When Dy3Ga5O12 garnet is calculated with r2SCAN+D4, the static k value is 12.4. Measurements on it find a static permittivity of 12.15 (ceramic, at 14.6 GHz).

We ran mTASK on tetratitanium heptoxide (Ti4O7) in P-1 (geometry optimized at the r²SCAN+U level) and found that its calculated minimum direct band gap is 0.57 eV.

When Bi2ZnB2O7 in Pba2 is calculated with rev-vdW-DF2, the formation energy per atom is -1.91 eV/atom.

We ran G0W0@r2SCAN, plus r2SCAN's shift by spin-orbit coupling on chalcopyrite cadmium tin phosphide in I-42d (after r2SCAN+rVV10 structural relaxation) and found that its calculated minimum direct band gap is 1.16 eV. When it is measured, the band gap is 1.15 eV (chalcopyrite).

When hexagonal Laves phase ScFe2 in P6_3/mmc is calculated with revTPSS, the Sc spin moment is 0.36 μ_B and the Fe spin moment is 1.71 μ_B.

When Pb4(BO3)2(SO4) in P21/c is calculated with vdW-DF-cx, the V/N is 14.5 A^3/atom. As measured, it has a volume of 14.55 Å³/atom (294 K, diffraction).

When half-Heusler TiNiSb is calculated with PBEsol, the Ti spin moment is 0.00 μ_B.

When thallium tetrathiophosphate (Tl3PS4) in Pnma is calculated with r2SCAN+rVV10, the formation energy per atom is -0.51 eV/atom.